DFT results

RbBr (space group Pm-3m), -1% biaxial strain in the (001) plane by HSE06@PBE => theoretical Eg (direct) 5.846 eV [measured: unstrained RbBr (rocksalt, Fm-3m): band gap = 7.4 eV]
PbZn3S4 (space group P3m1), on the lattice of CdZn3S4 by B3LYP => theoretical Eg (direct) 2.605 eV
WSe3 (tungsten triselenide) (space group P-421m), +1.6% biaxial strain in the (001) plane by GFN1-xTB (tight binding) (remark: doubtful: it relaxed to a cell whose proportions differ from the given one's by over 8%) => theoretical Eg (direct) 0.981 eV
HfZrO4 (space group R-3m), at 8 GPa by RPBE => theoretical Eg (direct) 3.850 eV
Sc4InN5 (space group C2/m) by PW91 => theoretical Eg (direct) 1.358 eV
SnGeTe2 (space group Cm) by HSE06 hybrid DFT => theoretical Eg (direct) 0.518 eV
ScNbO4 (space group P-4m2) by HSE06 hybrid DFT => theoretical Eg (direct) 3.362 eV [measured: ScNbO4 (monoclinic wolframite-type, P2/c): band gap = 4.8 eV (powder, UV-vis diffuse reflectance)]
AlTaO4 (aluminum tantalate) (space group Pc), on the lattice of ScTaO4 by HSE06 hybrid DFT => theoretical Eg (direct) 4.542 eV
MgZnTi2O6 (space group R3) by DFT (PBE) => theoretical Eg (direct) 3.275 eV
LiHTaNbO6 (space group R3) by HSEsol => theoretical Eg (direct) 4.729 eV
Sr2HfZrO6 (space group P4/mmm) by DFT-LDA => theoretical Eg (direct) 3.646 eV
antifluorite dimagnesium carbide, -1.2% uniaxial strain along [001] by GW (G₀W₀@PBE) => theoretical Eg (direct) 2.065 eV
β-sodium borohydride (space group P42/nmc) by GW (G₀W₀@PBE) => theoretical Eg (direct) 9.218 eV
ScInAl2N4 (space group Pm) by DFT (PBE) => theoretical Eg (direct) 2.301 eV
W3MoS8 (space group P-6m2), +1.2% shear strain between [0001] and [11-20] by GFN1-xTB (tight binding) (remark: doubtful: it relaxed to a cell whose proportions differ from the given one's by over 8%) => theoretical Eg (direct) 1.074 eV [measured: Mo0.25W0.75S2 (alloy, P63/mmc): band gap = 2.27 eV (1 layer, 300 K, scanning tunnelling spectroscopy)]
WMoO6 (space group Pm), +2% biaxial strain in the (001) plane, other dimensions held by DFT-LDA => theoretical Eg (direct) 2.425 eV
Ta2Se5 (space group Pbam) by DFT (PBEsol) => theoretical Eg (direct) 0.366 eV
Pb2MoWO8 (space group I-4), -3% uniaxial strain along [110], other dimensions held by HSE06@PBE => theoretical Eg (direct) 3.957 eV
HfZrSe4 (space group C2/m), +2.25% shear strain between [010] and [001] by PBE0@PBE (remark: doubtful: the step to a band edge, which was taken from another method's bands, may not hold here) => theoretical Eg (direct) 1.512 eV
Ag2TeO3 (silver tellurite) (space group C2/m), -3% uniaxial strain along [100], other dimensions held by HSE06@PBE => theoretical Eg (direct) 2.384 eV
SiO2 (silica) (space group Ima2), -0.8% biaxial strain in the (001) plane by HSE06@PBE => theoretical Eg (direct) 7.698 eV [measured: unstrained SiO2 (P42/mnm): optical gap = 8.75 eV (single crystal, 290 K, optical absorption threshold)]
LaYSc2O6 (space group Cm) by r2SCAN meta-GGA => theoretical Eg (direct) 3.918 eV
CdTe (cadmium telluride), -0.5% uniaxial strain along [001] by GW (G₀W₀@PBE) => theoretical Eg (direct) 1.257 eV [measured: unstrained CdTe (F-43m): band gap = 1.5 eV (bulk)]
Pb2TiSnO6 (space group P4/mmm), at 12 GPa by r2SCAN+rVV10 => theoretical Eg (direct) 2.946 eV